## HgZnS2 (space group R3m), on the lattice of CdZnS2
GLLB-SC results
theoretical lowest direct bandgap: 1.351 eV

## WMoSe2S2 (space group P-6m2)
PBE+D3(BJ) results
mean atomic volume: 18.5 Å³/atom

## TaTi (space group P3m1)
DFT-PBEsol results
mean atomic volume: 17.4 Å³/atom

## TbP (terbium phosphide) (space group I4/mmm)
DFT-PBE results
largest atomic spin magnetic moment: 5.781 μB
observed: TbP (NaCl type): ordered moment 6.2 μB (for Tb, low temperature, neutron diffraction)

## TaZn<sub>2</sub> (space group Fd-3m), +0.5% [111] uniaxial strain
PET-OMat-S (machine-learned potential) results
mean atomic volume: 15.0 Å³/atom

## BiSb<sub>4</sub>Tl<sub>5</sub> (space group Cm), using the In<sub>5</sub>Sb<sub>4</sub>Bi cell parameters
DFT-HSE06 results
theoretical energy band gap: 0.00 eV

## BaCaTi2O6 (space group Fm-3m), +3% biaxial strain in the (110) plane
rigid-ion Morse (force field) results
remark: without LO-TO splitting
highest optical phonon frequency at Γ: 796 cm⁻¹

## Ba<sub>2</sub>S<sub>6</sub>SnZr (space group P4/mmm)
SCAN results
D(E) averaged from about 0.2 eV below to about 0.2 eV above E<sub>F</sub>: 0.175 states/eV per atom

## Ge2SeTe (space group Pmn21)
rev-vdW-DF2 results
formation energy from the elements: -0.14 eV per atom

## wurtzite aluminum nitride, uniaxially strained by +3% along [11-20], zero transverse strain
GW (G₀W₀@PBE) results
theoretical lowest direct bandgap: 5.420 eV
observed: unstrained AlN (2H, P63mc): band gap 6.2 eV (300 K)

## HgNa<sub>2</sub> (space group I4/mcm)
MACE-MPA-0 (machine-learned potential) results
mean atomic volume: 30.8 Å³/atom

## VTe2, sheet
DFT-PBEsol results
magnetic moment per atom: 0.32 μB/atom

## ScSbSe2Te, sheet, +1% biaxial strain in its plane
DFT (LDA) results
min. optical phonon freq. at Γ (imag. as negative): 52.26 cm⁻¹

## GaInS<sub>2</sub> (space group P-6m2)
PBE+D3(BJ) results
mean atomic volume: 23.8 Å³/atom

## Cu<sub>6</sub>S<sub>5</sub>Te (space group P3m1)
PET-OMat-S (machine-learned potential) results
remark: without LO-TO splitting
highest optical phonon frequency at Γ: 323 cm⁻¹

## Ni (space group Fm-3m), +0.75% biaxial strain in the (111) plane
MACE-MPA-0 (machine-learned potential) results
mean atomic volume: 11.0 Å³/atom
observed: unstrained Ni (Fm-3m): volume 10.94 Å³/atom (diffraction)